Q: What does r2SCAN+rVV10 give for ordered CaSe$_{0.5}$S$_{0.5}$ (#166)?
A: The average volume per atom is 24.3 Å³/atom.

Q: What does r2SCAN+rVV10 give for the (10-1) surface of Pt2BP7F24 (Pm)?
A: The surface energy γ is 0.09 J m-2.

Task: estimate the r2SCAN meta-GGA result for the (100) facet of palladium boride (PdB) (#63).
Answer: WF 5.04 eV

Q: What does r2SCAN+rVV10 give for the (111) surface of Cd8Sb2Te5 (C2/c) (remark: may be polar)?
A: The surface energy γ is 0.43 J m-2.

Task: estimate the r2SCAN meta-GGA result for the Ba-Zr-Ru-Bi compound BaZr$_{4}$Ru$_{2}$Bi$_{2}$ (#123).
Answer: average volume per atom 25.8 Å³/atom

Q: What does HSE06 hybrid DFT give for GaAlN2 (I-42d)?
A: The HSE06 conduction-band complexity factor is 1, the m$_{e}$* (HSE06, lightest direction) is 0.27 m0, the largest principal electron effective mass (HSE06) is 0.27 m0, the minimum vertical separation between the two lowest conduction bands near the CBM (HSE06) is 0.25 eV, the assured HSE06 conduction-band complexity factor is 1 and the assured electron DOS mass m$_{de}$ calculated with the HSE06 hybrid functional is 0.26 m0.

Q: What does r2SCAN+rVV10 give for the cubic pyrochlore Cd$_{2}$Re$_{2}$O$_{7}$(111) surface?
A: The surface energy γ is 1.31 J m-2.

Task: estimate the r2SCAN+rVV10 result for LaY$_{3}$ON$_{3}$ (#160).
Answer: magnetic moment per atom 0.00 μB/atom

Q: What does r2SCAN meta-GGA give for the (0001) facet of hafnium indium carbide (Hf$_{4}$In$_{3}$C$_{2}$) (#194)?
A: The WF is 4.15 eV.

Q: What does r2SCAN meta-GGA give for iron arsenide (Fe$_{2}$As) (#38)?
A: The bulk modulus B$_{0}$ is 113 GPa.
When Fe2As (P4/nmm) is measured, the bulk modulus is 168.6 GPa (high-pressure synchrotron X-ray diffraction).

Q: What does DFT (PBEsol) give for the Sm-Rh-Sn compound Sm$_{4}$RhSn$_{4}$ (#12)?
A: The average volume per atom is 25.9 Å³/atom.

Q: What does r2SCAN meta-GGA give for ZnSCl2 (R3)?
A: The average volume per atom is 28.5 Å³/atom.